Compound; Space group; System; experimental value; Functional; Result
potassium fluoroselenite; P2₁/m, monoclinic; under uniaxial strain of -0.8% in the [100] direction; -; evGW0@r²SCAN; calculated smallest direct gap 7.567 eV
Al₆As₅Sb; P3m1, trigonal; (0001) biaxial strain, ε = -3%; -; PBE0-1/3; calculated smallest direct gap 2.705 eV
Cd3ZnSeTe3; R3m; -; -; r²SCAN0; calculated smallest direct gap 2.229 eV
aluminium nitride; P4₂/mnm, tetragonal; (110) biaxial strain, ε = -2%; AlN (F-43m): smallest direct gap 5.93 eV (film, spectroscopic ellipsometry); WC; calculated smallest direct gap 4.040 eV
InSbSSe₂; P3m1, trigonal; -; -; HSE06+D3(BJ); "calculated smallest direct gap 0.721 eV; hole mass (harmonic mean over directions) 0.437 m_e; shear modulus (Hill average) 19.85 GPa; Young's modulus (Hill average) 51.89 GPa; elastic constant C11 94.79 GPa; elastic constant C12 41.90 GPa"
CrVO4-type indium orthovanadate; -; -; -; HSE06; calculated smallest direct gap 4.724 eV
monoclinic zirconium oxide; P2₁/c, monoclinic; under uniaxial strain of -1.2% in the [010] direction; unstrained ZrO2 (monoclinic, P21/c): smallest direct gap 5.3 eV (electron energy loss spectroscopy); HSE06; calculated smallest direct gap 5.323 eV
B₅N₂PAs₂; Cm, monoclinic; -; -; HSE06; calculated smallest direct gap 1.932 eV
digallium pentatelluride; I4/m, tetragonal; under uniaxial strain of -1.2% in the [001] direction; Ga2Te5 (I4/m): smallest direct gap 1.36 eV (film, optical absorption corrected for scattering); r2SCAN; calculated smallest direct gap 1.383 eV
CaMoSe4; I41/a; -; -; HSE06; calculated smallest direct gap 0.779 eV
MgGa₄As₄Se; R3m, rhombohedral; in the unit cell of MgAl₄As₄Se; -; M06-SX; calculated smallest direct gap 1.311 eV
AlB₃SbAs₃; Pm, monoclinic; -; -; SCAN; calculated smallest direct gap 0.753 eV